Experiment gives NiO (Fm-3m) a volume of 9.12 Å³/atom (diffraction). r2SCAN meta-GGA gives NiO (P42/mmc) a volume per atom of 10 Å³ per atom.

DFT (PBEsol) predicts that HfNbRu₂N₄ (#156) (remark: doubtful: two programs disagree under PBEsol) has an E_f of -0.5 eV per atom.

PET-OMAD-S (machine-learned potential) predicts that KAgSe (P4/nmm) (+5.4% shear strain between [001] and [110]) (remark: without LO-TO splitting) has a highest optical phonon frequency at Γ of 150 cm-1.

DFT (PBEsol) gives TiSiC2 (P63mc) (at 5 GPa) a volume per atom of 11 Å³ per atom.